First-principles data

DFT-LDA run on monoclinic Ba₄AsSe₂Br [P2/m, no. 10] (remark: doubtful: it includes the strain energy of another functional's geometry) finished: formation enthalpy = -1.9 eV per atom
r2SCAN meta-GGA run on tetragonal Hf₂GeSb₃ [P4̄m2, no. 115] finished: theoretical density = 9.873 g/cm^3, average distance from each atom to its closest neighbor = 2.917 Å, lattice parameter a = 3.942 Å, unit cell dimension c = 8.604 Å, ⟨dNN⟩ (Ge site, 8-fold coordination) = 2.878 Å
BEEF-vdW run on trigonal NaAlSe₂ [P3̄m1, no. 164] finished: compression modulus = 49 GPa
DFT (PBEsol) run on trigonal Nb₂Os [P3̄m1, no. 164] finished: volume = 16 Å³/atom
MACE-MPA-0 (machine-learned potential) run on tetragonal Nb₄W [I4/m, no. 87], (001)-plane biaxial strain: +0.75% (remark: without LO-TO splitting) finished: maximum zone-center phonon frequency (no LO-TO splitting) = 219 cm⁻¹
r2SCAN+D3(BJ) run on Mg2GaPN4 [Pmn21], -1.6% biaxial strain in the (001) plane finished: volume = 11 Å³/atom
HSE06 hybrid DFT run on tetragonal LuZnGa₅ [P4/mmm, no. 123] finished: density of electronic states g(E) within roughly 0.2 eV on either side of the Fermi level = 0.269 states/eV per atom
r2SCAN meta-GGA run on cubic VCoSi [F4̄3m, no. 216], (001)-plane biaxial strain: +1.6% finished: E_strained − E_unstrained = 7.721 meV per atom, half-trace of the in-plane stress tensor (compression negative) = 5.893 GPa
r2SCAN meta-GGA run on SrCaAuGa [R3m], on the lattice of SrCaRhGa finished: average distance from each atom to its closest neighbor = 2.834 Å, ⟨dNN⟩ (Au site, 3-fold coordination) = 2.459 Å
evGW@r2SCAN run on H2CdO2 [Cm], +1% biaxial strain in the (001) plane finished: calculated min. direct gap = 4.663 eV
DFT-LDA run on trigonal PbGe₈Si₃ [P3m1, no. 156], under an applied pressure of 1 GPa finished: volume = 23 Å³/atom
HSE06 hybrid DFT run on NbS2 [P42/mnm], at 2.5 GPa finished: density of electronic states g(E) within roughly 0.2 eV on either side of the Fermi level = 0.375 states/eV per atom
SOGGA run on cubic As₃BN₄ [P4̄3m, no. 215] finished: volume = 12 Å³/atom
PET-OMAD-S (machine-learned potential) run on zinc blende BeSe, under an applied pressure of 20 GPa finished: volume = 14 Å³/atom
MN12-SX run on tetragonal Ir₃Li [P4/mmm, no. 123] finished: calculated energy band gap = 0.0 eV
HISS+SOC run on orthorhombic SrLaAgSSe₂ [Cmcm, no. 63] finished: calculated energy band gap = 2.6 eV
HSE06 hybrid DFT run on hexagonal MgTa₂C [P6₃/mmc, no. 194] finished: calculated energy band gap = 0.0 eV
HSE06 hybrid DFT run on zinc-blende BP [F-43m], +1.5% shear strain between [001] and [110] finished: calculated min. direct gap = 4.144 eV [experiment: BP (F-43m): smallest direct gap = 4.25 eV (film, photo- and electroreflectance)]
GFN1-xTB (tight binding) run on orthorhombic Si₅C₃ [Amm2, no. 38], under an applied pressure of 4 GPa finished: volume = 13 Å³/atom
r2SCAN meta-GGA run on o-Zr₃N₄ (remark: without LO-TO splitting) finished: maximum zone-center phonon frequency (no LO-TO splitting) = 780 cm⁻¹
r2SCAN meta-GGA run on LiLaTe2 [P-3m1] finished: formation enthalpy = -1.6 eV per atom
HSE12s run on rhombohedral Ga₂Al₂PBi₃ [R3m, no. 160] finished: density of electronic states g(E) within roughly 0.2 eV on either side of the Fermi level = 0.052 states/eV per atom
MACE-MPA-0 (machine-learned potential) run on orthorhombic Mg₅TiSn₂ [C222, no. 21] finished: volume = 22 Å³/atom
TASK run on orthorhombic Sn₅GeC₄ [Imm2, no. 44] finished: density of electronic states g(E) within roughly 0.4 eV on either side of the Fermi level = 0.075 states/eV per atom